Computed values

With r2SCAN+rVV10, we obtain for ilmenite-type NiTiO₃ a volume of 10 Å³ per atom. In experiments on it, the volume is 10.11 Å³/atom (diffraction).
With r2SCAN0, we obtain for SbSBr [Pnma] a volume of 28 Å³ per atom. In the lab, SbSBr (Pnma) shows a volume of 26.75 Å³/atom (diffraction).